Within PET-MAD-S 1.6 (machine-learned potential), Ta$_{2}$Pt$_{3}$ (Immm) (remark: without LO-TO splitting) is found to have a maximum zone-center phonon frequency (no LO-TO splitting) of 173 cm^-1.
Within SevenNet-0 (machine-learned potential), Na$_{2}$IrF$_{6}$ (P-31m) is found to have a cell volume per atom of 14.0 A^3/atom.
Within PET-OMat-S (machine-learned potential), TaAlGe (Cmcm) (remark: without LO-TO splitting) is found to have a maximum zone-center phonon frequency (no LO-TO splitting) of 382 cm^-1.
Y$_{2}$Os$_{2}$CGe$_{2}$ (C2/m) (on the lattice of Y2Fe2CGe2) was studied in r2SCAN, where its electronic DOS in a window of about ±0.2 eV centered on the Fermi energy equals 0.410 states/eV per atom.
Within r2SCAN, Ba$_{2}$SrRuS$_{6}$ (I4/m) (at 3 GPa) is found to have a max. atomic spin moment m$_{s}$ of 0.000 μ_B.
CHI3 (P63) (at 8 GPa) was studied in HSE06+D3, where its lattice parameter a equals 6.208 Å, its c lattice constant equals 6.438 Å, its crystal density equals 6.086 g/cc, its average nearest-neighbor distance equals 1.692 Å and its mean first-shell distance at the I site equals 2.097 Å.
Zr4S5Te3 (Pm) was studied in MS-PBEl (remark: doubtful: it includes the strain energy of another functional's geometry), where its E$_{form}$ equals -1.31 eV/atom.
Within LDA, Si$_{2}$H$_{2}$Cl$_{4}$ (P2$_{1}$/c) (+0.5% uniaxial strain along [001]) is found to have an electron effective mass m* of 1.63 m0.
MgTiO$_{3}$ (P4mm) (on the lattice of MgHfO3) was studied in LDA+U, where its computed band gap E$_{g}$ equals 2.88 eV. In the lab, unstrained MgTiO3 (R-3) shows a band gap of 3.7 eV (298 K).
CS$_{2}$ (Pbcn) (at 2 GPa) was studied in r²SCAN+D3(BJ), where its cell volume per atom equals 22.0 A^3/atom.
rhombohedral In$_{2}$O$_{3}$ (-4.5% uniaxial strain along [1-100], other dimensions held) was studied in r2SCAN, where its computed band gap E$_{g}$ equals 1.99 eV. Measurements on unstrained In2O3 (corundum (α), R-3c) find an optical gap of 3.7 eV.
HfPdAgAl (F-43m) was studied in HSE06, where its electronic DOS in a window of about ±0.2 eV centered on the Fermi energy equals 0.290 states/eV per atom, its average Fermi velocity equals 6.512 10⁵ m/s, its arithmetic mean of the Voigt and Reuss shear moduli equals 30.68 GPa, its Young's modulus E in the Hill approximation equals 85.99 GPa, its stiffness matrix element C11 equals 161.4 GPa and its stiffness matrix element C12 equals 137.6 GPa.
Hf$_{2}$PdN (Cmcm) was studied in PBEsol, where its E$_{form}$ equals -1.27 eV/atom.
rhombohedral CuK₄RbSb₂ (R3̄m, #166) was studied in PBEsol, where its stiffness matrix element C13 equals 4.88 GPa, its stiffness matrix element C33 equals 42.66 GPa, its stiffness matrix element C44 equals 1.41 GPa and its ν$_{H}$ equals 0.354.
Within HSE06, Sr$_{2}$HfH$_{8}$ (C2/m) is found to have an electronic DOS in a window of about ±0.4 eV centered on the Fermi energy of 0.037 states/eV per atom.
Within PBEsol, Na$_{3}$VSe$_{4}$ (Immm) is found to have a crystal density of 2.329 g/cc, an average nearest-neighbor distance of 2.517 Å, a lattice parameter a of 7.917 Å, a unit cell dimension b of 10.89 Å, a c lattice constant of 14.41 Å and a mean first-shell distance at the Na site of 3.293 Å.
TaNbWRu$_{3}$ (P4mm) was studied in TM, where its electronic DOS in a window of about ±0.2 eV centered on the Fermi energy equals 0.967 states/eV per atom.
NaCuSe (P6$_{3}$/mmc) was studied in SevenNet-l3i5 (machine-learned potential), where its cell volume per atom equals 20.4 A^3/atom. Measurements on NaCuSe (P4/nmm) find a volume of 19.11 Å³/atom (diffraction).
UPt$_{4}$B (P6/mmm) (+0.5% biaxial strain in the (11-20) plane) was studied in HSE06 (remark: doubtful: the cells may be in different spin or electronic states, so their differences needn't come from the stated change), where its electronic DOS in a window of about ±0.4 eV centered on the Fermi energy equals 0.328 states/eV per atom, its spin polarization around the Fermi energy equals 15.60 %, its max. atomic spin moment m$_{s}$ equals 2.095 μ_B and its E$_{strain}$ equals -5.771 meV per atom.
Within rev-vdW-DF2, ScGe$_{2}$SbTe$_{5}$ (P3m1) (-1% biaxial strain in the (0001) plane) is found to have a computed minimum direct band gap of 0.428 eV.
Within MS2, TaNb$_{2}$BiO$_{10}$ (Cm) (at 8 GPa) is found to have a computed minimum direct band gap of 1.687 eV.
Within mBEEF, C3H3BrN2O3 (P21/m) (remark: doubtful: it includes the strain energy of another functional's geometry) is found to have an E$_{form}$ of -0.14 eV/atom.
Within PBEsol, Y2FeO4 (I4/mmm) (at 2 GPa) is found to have an electronic DOS in a window of about ±0.2 eV centered on the Fermi energy of 0.276 states/eV per atom, a spin polarization around the Fermi energy of -65.33 % and a max. atomic spin moment m$_{s}$ of 2.246 μ_B.
Within SevenNet-l3i5 (machine-learned potential), Pd$_{2}$Cu$_{5}$ (C2/c) is found to have an arithmetic mean of the Voigt and Reuss shear moduli of 39.77 GPa, a Young's modulus E in the Hill approximation of 110.0 GPa, a ν$_{H}$ of 0.384, an isotropic aggregate V$_{P}$ of 4.647 km/s, a transverse elastic wave velocity in the polycrystal of 2.020 km/s and a Debye temperature (elastic) of 289.5 K.